First-principles data

The (103) surface of Ta2Ru (space group I4/mmm) was studied in r²SCAN, where its E$_{surf}$ equals 2.49 J m⁻².
A (211)-oriented surface of Heusler GaNi$_2$Ta (spin-paired calculation) was studied in r²SCAN, where its E$_{vac}$ − E$_F$ equals 4.44 eV.
Within HSE, CuIn$_3$Se$_5$ (space group P1, triclinic) is found to have a calculated direct gap E$_g$^dir of 1.24 eV, a calculated E$_g$^SOC of 1.18 eV, a density of 5.35 g cm⁻³ and an energy above the convex hull of competing phases of 5 meV per atom. In the lab, CuIn3Se5 (phase not stated) shows a band gap of 1.21 eV (298 K).
B2 CoZr (elements: metals) was studied in r²SCAN, where its formation energy of the most stable exchange antisite pair equals 3.12 eV.
A neutral Te vacancy in ScInTe3 (space group Cmc21) (Te-rich) was studied in r2SCAN+rVV10, where its E$_f$ equals 1.85 eV.
A (130)-oriented surface of GaHf$_3$N (space group Cmcm, orthorhombic) was studied in r²SCAN (remark: on (130), with the saddle 0.52 eV below the gas), where its DFT-r2SCAN reaction barrier for H$_2$ dissociation starting from the free molecule and clean surface equals 0 eV.
ordered Mg$_{0.75}$Cd$_{0.25}$Te (space group P-43m, cubic) was studied in HSE, where its calculated direct gap E$_g$^dir equals 2.76 eV. Measurements on Mg0.75Cd0.25Te (alloy, F-43m) find a band gap of 2.8 eV (film).
Within HSEsol, Hg$_7$Se$_{32}$SrZn$_{24}$ (space group Cm, monoclinic) is found to have a total magnetic moment per atom of 0.00 μB per atom.
GeAs2Se4 (space group R-3m) was studied in r2SCAN+rVV10, where its density equals 5.63 g cm⁻³, its energy above the convex hull of competing phases equals 73 meV per atom and its cohesive energy equals 3.12 eV per atom.
Within r²SCAN, STi$_3$ (space group Cmcm, orthorhombic) is found to have a density of 4.86 g cm⁻³, an energy above the convex hull of competing phases of -13 meV per atom, a cohesive energy of 5.17 eV per atom and a density of states at the Fermi level of 0.64 per eV per atom.
orthorhombic CaGe$_2$O$_5$ was studied in r²SCAN, where its bulk modulus B equals 167 GPa.
Within r²SCAN, As$_2$GeNi$_7$ (space group Pnma, orthorhombic) is found to have a shear modulus μ of 37 GPa and an elastic modulus of 104 GPa.
A (110)-oriented surface of CoGaMn (space group I4mm, tetragonal) was studied in r²SCAN, where its H adsorption energy (r2SCAN) equals -0.31 eV, its S adsorption energy (r2SCAN) equals -1.57 eV and its hydrogen adsorption energy minus sulfur adsorption energy with the r2SCAN meta-GGA functional equals 1.26 eV.
Within HSE, CdO (space group Fm-3m, cubic) is found to have a cell volume per atom of 13.0 A^3/atom. Measurements on it find a volume of 12.94 Å³/atom (diffraction).
Within r²SCAN, Al$_6$Co (space group C2/c, monoclinic) is found to have a cell volume per atom of 14.7 A^3/atom.
LaMnO$_6$SrTa (space group Pc, monoclinic) was studied in r²SCAN, where its bulk modulus B equals 149 GPa.